Calculated properties

Task: estimate the r²SCAN result for Mo₄Cu₃Pt in Cmm2 (lattice fixed to that of Mo₄Ir₃Pt).
Answer: average DOS within approximately ±0.2 eV of the Fermi level 0.624 states/eV per atom

Q: What does r2SCAN+D3(BJ) give for CuAu-ordered CuGaS₂ in P4̄m2?
A: The electron effective mass is 0.17 m_e.
Experiment gives CuGaS2 (I-42d) an electron mass of 0.13 m_e (phase-shift-difference).

Q: What does PET-OMat-S (machine-learned potential) give for CoFe₈ in I4/mmm (remark: without LO-TO splitting)?
A: The maximum zone-center phonon frequency (no LO-TO splitting) is 240 1/cm.

Q: What does HISS give for KSbS2 in P-3m1?
A: The minimum optical phonon frequency ω_min at the Γ point (imaginary modes negative) is -85.25 1/cm.

Task: estimate the LDA result for ordered Ga₀.₅Al₀.₅As₀.₂₅Sb₀.₇₅ in P3m1.
Answer: computed bandgap energy 0.00 eV

Q: What does GGA-PBEsol give for ordered TaPTe₀.₂₅Se₀.₇₅ in C2 (remark: doubtful: it relaxed to a cell whose proportions differ from the given one's by over 8%)?
A: The volume is 17.5 Å³/atom.

Task: estimate the r²SCAN result for Pd₂AsTe in P6̄m2.
Answer: product of resistivity and electron mean free path in the ab plane 11.63 10⁻¹⁶ Ω m² and c-axis resistivity–mean free path product 9.807 10⁻¹⁶ Ω m²

Task: estimate the LDA (VWN) result for ordered Sc₀.₂₅In₀.₂₅Al₀.₅N in P4̄m2 ((100) in-plane biaxial strain of -1.2%).
Answer: computed bandgap energy 1.92 eV

Task: estimate the MACE-MPA-0 (machine-learned potential) result for CuIn₃P₂Se₂ in P4̄m2.
Answer: G_H 22.07 GPa, Young's modulus E in the Hill approximation 58.46 GPa, elastic constant C11 93.02 GPa, elastic constant C12 28.37 GPa, elastic constant C13 46.84 GPa and elastic constant C33 70.33 GPa

Task: estimate the r²SCAN result for α-LiGaO₂.
Answer: volume 8.8 Å³/atom
Experiment gives LiGaO2 (Pna21) a volume of 10.75 Å³/atom (diffraction).

Task: estimate the GGA-PBEsol result for IrPdAl₄ in C2/m.
Answer: minimum optical phonon frequency ω_min at the Γ point (imaginary modes negative) 80.14 1/cm

Q: What does PBEsol+DMFT give for Fe₂RuZn₃ in P4/mmm?
A: The largest long-lived d-shell local moment in the paramagnetic state is 2.027 μB and the maximum instantaneous local moment of a d shell is 2.379 μB.

Q: What does r²SCAN give for VTi₃Si₂Ge₂ in Pm?
A: The E_form is -0.58 eV atom⁻¹.

Task: estimate the r2SCAN+SOC result for InAl2N3 in Cc.
Answer: computed direct band gap 2.531 eV

Task: estimate the PBE0 result for NaIrTe₂ in P6₃/mmc.
Answer: computed direct band gap 1.963 eV

Task: estimate the GGA-PBEsol result for CsKSbF₆ in P3m1 (lattice fixed to that of CsKBiF₆).
Answer: minimum optical phonon frequency ω_min at the Γ point (imaginary modes negative) 12.42 1/cm

Task: estimate the GGA-PBEsol result for KNbO2 in R3m.
Answer: volume 12.5 Å³/atom

Task: estimate the r²SCAN result for Ti₄Cu₃Hg in I4/mmm.
Answer: average DOS within approximately ±0.2 eV of the Fermi level 1.172 states/eV per atom

Q: What does PET-OMat-S (machine-learned potential) give for Hg₂SnPbP₄ in I4̄?
A: The E_form is 0.12 eV atom⁻¹.

Task: estimate the r²SCAN result for NaCd₂AlSe₃S in Cm.
Answer: volume 26.6 Å³/atom

Q: What does LDA give for PbS₂ in Pnnm?
A: The volume is 26.3 Å³/atom.

Task: estimate the rVV10 result for CuSeO3 in P-1 (remark: not the ground state).
Answer: computed bandgap energy 0.17 eV
Experimentally, CuSeO3 (phase not stated) has a band gap of 3.9 eV.

Q: What does r²SCAN give for AgSb in I4₁/amd?
A: The computed bandgap energy is 0.00 eV.

Q: What does GGA-PBEsol give for Mn₃Ni in Pm3̄m (remark: doubtful)?
A: The E_form is -0.01 eV atom⁻¹.

Q: What does HSE06 give for L12-ordered Au₃Cu (uniaxially strained by -1.5% along [111])?
A: The volume is 16.2 Å³/atom.
Experiment gives unstrained Au3Cu (Pm-3m) a volume of 15.76 Å³/atom (diffraction).

Q: What does HSE03+SOC give for ordered Sr₀.₅Ca₀.₅TiO₃ in Imm2?
A: The computed bandgap energy is 3.47 eV.

Task: estimate the GGA-PBEsol result for CdGe₂SiP₄ in Fmm2.
Answer: incompressibility 58 GPa

Task: estimate the LDA result for ordered MgS₀.₂₅Se₀.₇₅ in Pm3̄m.
Answer: volume 18.9 Å³/atom

Q: What does PET-OMAD-S (machine-learned potential) give for Mg₂PbSiPAs₃ in P1?
A: The G_H is 20.56 GPa, the Young's modulus E in the Hill approximation is 54.60 GPa, the VRH Poisson's ratio is 0.328, the polycrystalline P-wave velocity is 4.264 km s⁻¹, the transverse sound velocity v_t of the polycrystalline aggregate is 2.157 km s⁻¹ and the Debye characteristic temperature from elastic data is 245.1 K.

Task: estimate the r²SCAN result for CdHg₂In₃Sb₃S₃ in Cm.
Answer: average distance d_avg from Cd to the 4 nearest atoms 2.690 Å and average distance d_avg from Hg to the 4 nearest atoms 2.754 Å

Task: estimate the HSE06+D3(BJ) result for PbCl4 in C2/c (at 4.5 GPa).
Answer: volume 23.9 Å³/atom
In experiments on PbCl4 (C2/c) at ambient pressure, the volume is 30.40 Å³/atom (150 K, diffraction).

Q: What does r²SCAN give for HfSn₂ in I4/mmm?
A: The average DOS within approximately ±0.2 eV of the Fermi level is 0.814 states/eV per atom, the average Fermi velocity is 5.538 10⁵ m/s, the direction-averaged ω_p is 6.146 eV, the ab-plane unscreened plasma frequency is 6.233 eV, the ω_p ∥ c is 5.967 eV and the ρ_0λ averaged over transport directions is 9.165 10⁻¹⁶ Ω m².